Computed values

ZrLi2F6 in P-31m, no. 162, (10-10) slab, d_slab = 12.9 Å
functional: LAK
CBM depth below vacuum: 1.86 eV

CoNi2Si6 in I4/mmm, (100) surface, 5.7 Å film
functional: GGA-PBEsol
remark: doubtful: it includes the strain energy of another functional's geometry
γ_surf: 1.87 J/m²

LiNa2F3 in P-3m1, no. 164, (10-10) slab, d_slab = 11.0 Å
functional: HSE06@PBE
ionization energy: 8.51 eV

SnSi3Ge2N8 in Pm
functional: r²SCAN
mean interatomic distance between germanium and its 4 nearest neighbouring atoms: 1.844 angstrom
mean interatomic distance between silicon and its 4 nearest neighbouring atoms: 1.760 angstrom

Ni2GeSi in P21/m, (001) surface, 17.0 Å film
functional: GGA-PBEsol
average nearest-neighbor distance: 2.288 angstrom
distance between the top and bottom atomic planes of the slab: 15.89 angstrom
closest atom–atom distance: 2.250 angstrom

BaSrZrTiO6 in F-43m
functional: r²SCAN
electron effective mass: 0.63 m₀

TaSe2, V_Se (q = 0) in a sheet, 36 atoms per supercell
functional: GGA-PBE
thickness t measured between outermost atomic centres: 3.696 angstrom
mean radial shift ⟨Δr⟩ of the defect's first neighbours (negative if inward): 0.460 angstrom
largest displacement magnitude among host-lattice atoms: 0.492 angstrom

Zn8SnMgO10 in P-4, no. 81
functional: GGA-PBE
remark: doubtful: it includes the strain energy of another functional's geometry
mixing energy relative to MgZn4O5 and SnZn4O5 in the I-4 structure: 0.960 meV/atom

MoWTe4 in C2/m, no. 12
functional: PET-OMat-S+D3(BJ) (machine-learned potential)
frequency of the lowest Γ-point optical mode (negative values denote imaginary frequencies): 27.63 cm^-1

AlGa2InO6 in R3, no. 146
functional: GGA-PBEsol
ΔE_f: -2.15 eV per atom

monoclinic ZrO2 in P2_1/c, no. 14, (010) slab, d_slab = 10.4 Å
functional: vdW-DF-cx
CBM depth below vacuum: 1.24 eV
experimental value: ZrO2 (phase not stated): electron affinity = 2.4 eV

Ag2O, (111) slab, ~8 Å thick
functional: DFT-LDA
ionization energy: 5.41 eV

WMo in Cmmm, (010) surface, 8.9 Å film
functional: GGA-PBEsol
γ_surf: 3.31 J/m²

VNb2B3 in I4/mmm, no. 139
functional: GGA-PBEsol
remark: doubtful: it includes the strain energy of another functional's geometry
mixing energy relative to VB and NbB in the Fm-3m structure: 63.28 meV/atom

MoTe2, two-dimensional crystal
functional: GGA-PBEsol
CBM depth below vacuum: 3.86 eV

AlGaAs2 in Cm, no. 8
functional: AM05
remark: doubtful: it includes the strain energy of another functional's geometry
ΔE_f: -0.38 eV per atom

BeNi in Pm-3m, (110) surface, 9.1 Å film
functional: r2SCAN+rVV10
WF: 5.27 eV

IrTiO4 in Cmmm, no. 65, (100) slab, d_slab = 12.8 Å
functional: GGA-PBE
WF: 5.77 eV

Mg2CdZnO4 in Amm2, Ga substituting for Cd, 1 in 4
functional: r²SCAN
unit-cell parameter a: 3.330 angstrom
unit-cell parameter b: 7.865 angstrom
cell parameter along the c axis: 8.067 angstrom
average of the 4 shortest interatomic distances from the doping site: 1.872 angstrom
relative change in volume per atom: -1.728 %

A15 V3Si, Si_V (q = 0), 32-site supercell, μ_Si at the Si-rich limit
functional: PET-MAD-S 1.6 (machine-learned potential)
formation enthalpy: -0.32 eV

Zn2PI in R3m, no. 160, two-dimensional crystal, 2-layer
functional: HSE06+D3(BJ)
remark: doubtful
CBM depth below vacuum: 2.54 eV

SiO2 in I-4, no. 82, (110) slab, d_slab = 6.3 Å
functional: r²SCAN
computed energy gap: 3.99 eV
experimental value: bulk SiO2 (phase not stated): band gap = 8.95 eV

NiPtFe in Cm, no. 8
functional: r²SCAN
electronic DOS in a window of about ±0.4 eV centered on the Fermi energy: 0.757 states/eV per atom
spin polarization near E_F: -61.17 %
highest spin moment of any atom: 3.236 μ_B

NaLaHfZrO6 in Cm
functional: GGA-PBE
electron effective mass: 0.90 m₀

CdSiP2 in R3m, no. 160, (11-20) slab, d_slab = 5.9 Å
functional: GGA-PBEsol
WF: 5.27 eV

IrBa2O4 in I4/mmm, no. 139, (001) slab, d_slab = 19.6 Å
functional: DFT-LDA
WF: 2.26 eV

Pb2SSe in R-3m
functional: HSE06@PBE
computed E_g^dir: 0.809 eV
experimental value: PbS0.5Se0.5 (alloy, Fm-3m): band gap = 0.33 eV (300 K)

Sr2Cl2BrI in R3m, no. 160
functional: revPBE+D3
volume: 34.9 Å3/atom

MoTa6 in C2/m, no. 12, (001) slab, d_slab = 14.5 Å
functional: PET-OMAD-S (machine-learned potential)
γ_surf: 2.95 J/m²

Hf3ZrO8 in P21
functional: GGA-PBEsol
calculated density: 9.166 g/cm3
average nearest-neighbor distance: 2.085 angstrom
unit-cell parameter a: 5.150 angstrom
unit-cell parameter b: 10.09 angstrom
cell parameter along the c axis: 5.261 angstrom
β (conventional cell): 90.01 deg

GaInSe2 in P6_3mc, no. 186
functional: PBE+D3(BJ)
single-crystal elastic constant C13: 11.14 GPa
single-crystal elastic constant C33: 38.26 GPa
single-crystal elastic constant C44: 8.96 GPa

ZnSnN2 in Pca21, (100) surface, 14.8 Å film
functional: r²SCAN
remark: doubtful: so small a gap may close between the k-points
computed energy gap: 0.08 eV